| compound | space group | functional | result | experiment |
|---|---|---|---|---|
| fcc Sr | - | vdW-DF-cx | bulk elastic modulus 12 GPa | bulk modulus 12.1 GPa (isothermal, piston-cylinder compression) |
| cubic GaV<sub>4</sub>Se<sub>8</sub> | - | OFR2 | net magnetization 0.4 μ_B/atom | GaV4Se8 (rhombohedral lacunar spinel, R3m): saturation moment per atom 0.06462 μB (single crystal, in a saturating field, SQUID magnetometry) |
| Li<sub>2</sub>In<sub>2</sub>GeSe<sub>6</sub> | Cc | r2SCAN | calculated band gap 1.7 eV | band gap 2.3 eV |
| CoSb<sub>3</sub> skutterudite | - | r2SCAN+D3 | longitudinal sound velocity 4.93 km/s; transverse sound velocity v<sub>t</sub> 2.97 km/s; Debye temp. 344 K | longitudinal speed of sound 4590 m/s (skutterudite), transverse speed of sound 2788 m/s (skutterudite, 298 K), Debye temperature 307 K (from the speed of sound) |
| Ti<sub>5</sub>Si<sub>3</sub> | P6<sub>3</sub>/mcm | OFR2 | E<sub>form</sub> -0.8 eV atom⁻¹ | formation enthalpy -138.5 kcal/mol (298 K) |
| skutterudite LaRu<sub>4</sub>P<sub>12</sub> | - | r2SCAN | net magnetization 0.0 μ_B/atom | - |
| orthorhombic perovskite AgNbO<sub>3</sub> | Pbcm | rVV10 | volume per atom 13 A^3/atom | volume 12.15 Å³/atom (292 K, diffraction) |
| Cs<sub>2</sub>HfF<sub>6</sub> | P-3m1 | r2SCAN0 | calculated band gap 10.9 eV | - |
| PbVO2(SeO3)F | Pbca | r2SCANh | calculated smallest direct band-gap energy E<sub>g</sub>,dir 3.86 eV | - |
| sodium bromate | No. 198 | HSE06 | volume per atom 15 A^3/atom | volume 15.09 Å³/atom (diffraction) |
| orthorhombic Ba<sub>2</sub>SiO<sub>4</sub> | - | rev-vdW-DF2 | cell length a 7.510 Å; unit-cell parameter b 5.792 Å; c 10.240 Å | a = 7.513, b = 5.772, c = 10.225 Å (diffraction, on the paper's own axes) |
| NdAlGe | I4<sub>1</sub>md | LAK | cell length a 4.313 Å; c 14.765 Å | a = 4.226, c = 14.604 Å (tetragonal LaPtSi type, 20 K, neutron powder diffraction) |
| calcite-type GaBO<sub>3</sub> | - | r2SCAN+rVV10 | cell length a 4.565 Å; c 14.136 Å | a = 4.566, c = 14.176 Å (single crystal, 100 K, single-crystal X-ray diffraction) |
| beta-CoAl | - | r2SCAN+D4 | c<sub>33</sub> 333 GPa; c<sub>44</sub> 164 GPa; c<sub>66</sub> 164 GPa | - |
| alpha-TiAu | - | PBE | E<sub>form</sub> -0.4 eV atom⁻¹ | - |
| AgTe | Pnma | rev-vdW-DF2 | calculated smallest direct band-gap energy E<sub>g</sub>,dir 0.41 eV | band gap 0.73 eV (orthorhombic) |